Computed values

We ran r2SCAN meta-GGA on CrMo3Ru2 (space group R-3m) (biaxial ε_∥ = +2.4%, (11-20) plane) and found that its lowest zone-center optical phonon frequency (negative if imaginary) is 74.84 1/cm.
We ran r2SCAN meta-GGA on Cu2ZnSnSe3S (space group Cm) and found that its lowest zone-center optical phonon frequency (negative if imaginary) is 61.39 1/cm.
We ran r2SCAN+rVV10 on ZrSeTe (space group C2/m) and found that its lowest zone-center optical phonon frequency (negative if imaginary) is 64.90 1/cm.
We ran DFT (PBEsol) on Rb2K2Sr3CaAs4 (space group Fmm2) and found that its lowest zone-center optical phonon frequency (negative if imaginary) is 29.21 1/cm.
When Fr2AgAsCl6 (space group Fm-3m) (biaxial ε_∥ = -1.2%, (001) plane) is calculated with r2SCAN meta-GGA, the lowest zone-center optical phonon frequency (negative if imaginary) is 41.31 1/cm, the average ε_∞ is 4.571, the directionally averaged long-wavelength refractive index is 2.138 and the birefringence Δn (n_e − n_o) is -0.047.
We ran MACE-MPA-0 (machine-learned potential) on Zr2CuAs4 (space group P-4m2) (biaxial ε_∥ = -0.75%, (001) plane) and found that its lowest zone-center optical phonon frequency (negative if imaginary) is 82.06 1/cm.
When SnHgS2 (space group P3m1) (+1.5% [11-20] uniaxial strain) is calculated with r2SCAN meta-GGA, the lowest zone-center optical phonon frequency (negative if imaginary) is 13.84 1/cm.
We ran PET-OMat-S (machine-learned potential) on Zn2Cu (space group P4/nmm) (biaxial ε_∥ = -3.6%, (001) plane) and found that its lowest zone-center optical phonon frequency (negative if imaginary) is 56.19 1/cm.
When NbRhNi (space group P6_3/mmc) is calculated with r2SCAN meta-GGA, the lowest zone-center optical phonon frequency (negative if imaginary) is 98.23 1/cm.
When AgGaSTe (space group I2_12_12_1) is calculated with MACE-MPA-0 (machine-learned potential), the lowest zone-center optical phonon frequency (negative if imaginary) is 23.32 1/cm.
When C40 tantalum digermanide is calculated with HSE06 hybrid DFT, the lowest zone-center optical phonon frequency (negative if imaginary) is 81.31 1/cm.
We ran r2SCAN meta-GGA on In4GaN5 (space group Imm2) and found that its lowest zone-center optical phonon frequency (negative if imaginary) is 77.91 1/cm, its mean phonon thermal conductivity κ_ph at a temperature of 300 K is 55.32 W/(m K) and its average lattice thermal conductivity of the isotopically pure crystal at 300 K is 56.24 W/(m K). Measurements on In0.80Ga0.20N (alloy, P63mc) find a thermal conductivity of 5.3 W/(m K) (film, 723 nm, 295 K, time-domain thermoreflectance).
When KLiO (space group I4/mmm) is calculated with DFT (PBEsol), the lowest zone-center optical phonon frequency (negative if imaginary) is 64.12 1/cm, the average ε_∞ is 2.866 and the directionally averaged long-wavelength refractive index is 1.693.
When Sr2Ga2O5 (space group C2/m) is calculated with r2SCAN meta-GGA, the lowest zone-center optical phonon frequency (negative if imaginary) is 108.3 1/cm, the mean phonon thermal conductivity κ_ph at a temperature of 300 K is 4.166 W/(m K) and the average lattice thermal conductivity of the isotopically pure crystal at 300 K is 4.173 W/(m K).
When BaTa2S6 (space group P-31m) is calculated with BLYP, the lowest zone-center optical phonon frequency (negative if imaginary) is -72.01 1/cm.
We ran DFT (PBEsol) on In3GaAl3P7 (space group R3m) and found that its lowest zone-center optical phonon frequency (negative if imaginary) is 35.32 1/cm.
We ran rVV10 on Cu2GeCl6 (space group R-3) and found that its lowest zone-center optical phonon frequency (negative if imaginary) is 54.55 1/cm.
We ran r2SCAN meta-GGA on Co4NiPtGa6 (space group I4/mmm) and found that its lowest zone-center optical phonon frequency (negative if imaginary) is 52.26 1/cm.
We ran HSE06 hybrid DFT on Ta2V5 (space group I4/mmm) and found that its lowest zone-center optical phonon frequency (negative if imaginary) is 27.12 1/cm.
We ran PET-OMat-S (machine-learned potential) on BaFCl (space group P4/nmm) and found that its lowest zone-center optical phonon frequency (negative if imaginary) is 76.87 1/cm.
When LaPdSi (space group I41md) (+0.75% uniaxial strain along [110]) is calculated with DFT (PBEsol), the lowest zone-center optical phonon frequency (negative if imaginary) is 72.41 1/cm.
We ran HSE06 hybrid DFT on Cd3STe2 (space group Imm2) and found that its lowest zone-center optical phonon frequency (negative if imaginary) is 39.21 1/cm.
We ran DFT (PBEsol) on SrCu2P4 (space group I4/mmm) and found that its lowest zone-center optical phonon frequency (negative if imaginary) is 62.47 1/cm, its phonon contribution to the basal-plane electrical resistivity at 300 K is 59.24 uOhm cm, its phonon-limited resistivity along the c axis at 300 K is 99.00 uOhm cm, its electron-phonon coupling strength λ is 0.605 and its electron mean free path at 300 K is 6.230 nm.
When Ta2CoRu5 (space group I4/mmm) (at p = 3 GPa) is calculated with r2SCAN meta-GGA, the lowest zone-center optical phonon frequency (negative if imaginary) is 66.81 1/cm.